First-principles data

| Compound | Space group | System | Method | Remark | Result | measured |
|---|---|---|---|---|---|---|
| HfSSe | P3m1, #156 | +3% isotropic strain within the (0001) plane | PBE0 | - | calculated direct band gap 2.953 eV | - |
| Cd3SeTe2 | C222 | - | r2SCAN meta-GGA | - | longest Se–X distance (X = first-shell neighbor) 2.725 angstrom | - |
| NbO₆RuSr₂ | I4/m, #87 | -3% [110] uniaxial strain, lateral dimensions fixed | DFT (PBE) | - | density of states within about 0.2 eV of the Fermi energy 0.308 states/eV per atom; spin polarization near the Fermi level -81.98 %; maximum site-projected spin moment 0.791 Bohr magnetons | - |
| Er3Mn4Al4 | Immm | - | DFT (PBE) | - | length of lattice vector a 4.527 angstrom; b lattice parameter 6.275 angstrom; cell length c 14.13 angstrom | - |
| GeMg₂O₆Sn | R3, #146 | - | HSE06 hybrid DFT | - | calculated band gap Eg 4.70 eV | - |
| Te₄TiZr | - | 2D form, ε_biax = -3% in plane | DFT (PBEsol) | doubtful | density of states within about 0.2 eV of the Fermi energy 0.437 states/eV per atom | - |
| Ti2N2O | Cmc21 | - | DFT (PBEsol) | - | calculated band gap Eg 2.10 eV | - |
| HfZr2NbO8 | Pmm2 | +1.5% uniaxial strain along [100] | DFT (PBEsol) | - | length of lattice vector a 3.615 angstrom; b lattice parameter 3.533 angstrom; cell length c 10.20 angstrom; theoretical density 7.416 g/cm^3; mean distance to the closest neighbouring atom 2.059 angstrom; minimum distance from Hf to its nearest neighbors 2.051 angstrom | - |
| CdGeIn₂O₆ | P6̄m2, #187 | - | DFT-LDA | - | theoretical density 6.686 g/cm^3; mean distance to the closest neighbouring atom 1.978 angstrom; length of lattice vector a 3.463 angstrom; cell length c 12.22 angstrom; average Cd-site bond length (5 nearest neighbors) 2.164 angstrom | - |
| CuSn5O6 | P4mm | - | DFT-LDA | - | density of states within about 0.4 eV of the Fermi energy 0.150 states/eV per atom | - |
| PtS₂Se₂Zr | P3̄m1, #164 | - | PBE+D3(BJ) | - | density of states within about 0.4 eV of the Fermi energy 0.153 states/eV per atom; shear modulus (VRH average) 32.81 GPa; VRH-averaged elastic modulus E 79.37 GPa; elastic constant C11 147.4 GPa; elastic constant C12 37.21 GPa; elastic constant C13 17.21 GPa | - |
| O₄SiTi | C222₁, #20 | - | DFT (PBE) | - | E_f -2.91 eV per atom | - |
| Co₃Ge₂PtSi₂ | Pm, #6 | at 6 GPa | rev-vdW-DF2 | - | volume per atom 13.0 Å3/atom | - |
| NaCl-type HgO | - | - | DFT (PBE) | - | volume per atom 15.0 Å3/atom | HgO (Imm2): volume = 16.13 Å³/atom (diffraction) |
| 2H-Se₂W | - | - | PBE+D3(BJ) | - | elastic constant C13 13.05 GPa; elastic constant C33 67.34 GPa; elastic constant C44 23.36 GPa; isotropic Poisson ratio (VRH) 0.191 | Se2W (2H, P63/mmc): C33 = 52.1 GPa (few layers, 300 K, Raman spectroscopy with linear chain analysis), C44 = 18.6 GPa (few layers, 300 K, Raman spectroscopy with linear chain analysis) |
| wurtzite InP | P63mc | - | DFT (PBEsol) | - | length of lattice vector a 4.149 angstrom; cell length c 6.810 angstrom; theoretical density 4.768 g/cm^3; mean distance to the closest neighbouring atom 2.543 angstrom | InP (F-43m): density = 4.787 g/cm³ (300 K); InP (P63mc): a = 4.142, c = 6.801 Å (nanostructure, X-ray diffraction) |
| L11 CuNi | - | at 3 GPa | DFT (PBE) | - | calculated band gap Eg 0.00 eV | - |
| AgFeO₂ | Cmcm, #63 | +1% axial strain in the [100] direction | DFT (PBE) | doubtful | σ (uniaxial, tension positive) 1.323 GPa | - |
| CuGaO₂ | P3m1, #156 | at 4 GPa | PBEsol+U | - | net spin moment 0.03 μ_B/atom | - |
| Ag₄CuNiSn₂ | P4̄m2, #115 | - | PET-OMat-S (machine-learned potential) | - | bulk modulus B0 86 GPa | - |
| Hf₃N₄ | I4̄3d, #220 | - | PET-MAD-S 1.6 (machine-learned potential) | - | shear modulus (VRH average) 39.20 GPa; VRH-averaged elastic modulus E 107.7 GPa; elastic constant C11 172.8 GPa; elastic constant C12 127.6 GPa; elastic constant C44 56.66 GPa; isotropic Poisson ratio (VRH) 0.374 | - |
| KO₆ScZr₂ | P4/mmm, #123 | - | MACE-MPA-0 (machine-learned potential) | - | softest optical mode frequency at q = 0 (negative if unstable) -315.3 cm-1 | - |
| AlBi₃In₂ | P3m1, #156 | - | DFT (PBEsol) | - | volume per atom 35.9 Å3/atom | - |
| CaCuOSe | Pmmm, #47 | - | MACE-MPA-0 (machine-learned potential) | - | softest optical mode frequency at q = 0 (negative if unstable) -167.1 cm-1 | - |
| CuO₄Zn₃ | P3m1, #156 | - | MACE-MPA-0 (machine-learned potential) | - | volume per atom 12.3 Å3/atom | - |
| B20 FeSi | - | +0.5% isotropic strain within the (111) plane | HSE06 hybrid DFT | doubtful: the k-points may have missed a band edge, or a crossing of bands | calculated band gap Eg 1.44 eV | unstrained FeSi (cubic, P213): band gap = 0.06 eV (single crystal, electrical resistivity) |
| BaS₃Zr | P6₃/mmc, #194 | - | PET-OMat-S (machine-learned potential) | without LO-TO splitting | highest optical phonon frequency at Γ 354 cm-1 | - |
| Cs₄Se₄Ti | P4̄3m, #215 | - | DFT (PBEsol) | - | E_f -1.21 eV per atom | - |
| CoNiSi2 | P4/mmm | -1.2% biaxial strain in the (100) plane | PET-OMat-S (machine-learned potential) | - | volume per atom 10.9 Å3/atom | - |
| CdMnSe₂ | P3m1, #156 | - | r2SCAN+rVV10 | - | calculated band gap Eg 0.74 eV | - |
| monoclinic HNaO | - | +0.75% isotropic strain within the (010) plane | DFT (PBEsol) | - | calculated direct band gap 2.924 eV | - |
| Nb3VC4 | Pm-3m | - | rev-vdW-DF2 | - | calculated band gap Eg 0.00 eV | - |